Calculated properties

VWSe₄, 2D slab by PW91 -> maximum atom-resolved spin moment 0.461 μ_B
SnCu₂Ag (space group Pmmn), (100) face, 8.8 Å film by DFT-PBEsol -> mean distance to the closest neighbouring atom 2.617 Å, height difference between the highest and lowest nuclei in the film 6.966 Å, shortest interatomic distance 2.516 Å
MnTe (space group Fm3̄m) by DFT-PBEsol (remark: not the ground state) -> average volume per atom 21.7 Å³ per atom [measured: MnTe (P63/mmc): volume 24.89 Å³/atom (diffraction)]
Li2Au5 (space group C2/m), (100) surface, 14.0 Å film by DFT-PBEsol -> electron work function 4.60 eV
AuGa2 (space group Fm-3m), (111) surface, 14.1 Å film by DFT-PBE (remark: doubtful: it includes the strain energy of another functional's geometry) -> specific surface energy 0.69 J/m2
WTa, (100) slab, about 8 Å thick, with Ti for the outermost Ta by DFT-PBE -> electron work function 3.75 eV
Al₂B₃As₅ (space group R3m) by DFT-PBE (remark: doubtful: it includes the strain energy of another functional's geometry) -> E_form 0.03 eV/atom
CoRuV₂Si₂ (space group Pmn2₁) by BLYP (remark: doubtful: it includes the strain energy of another functional's geometry) -> E_form -0.34 eV/atom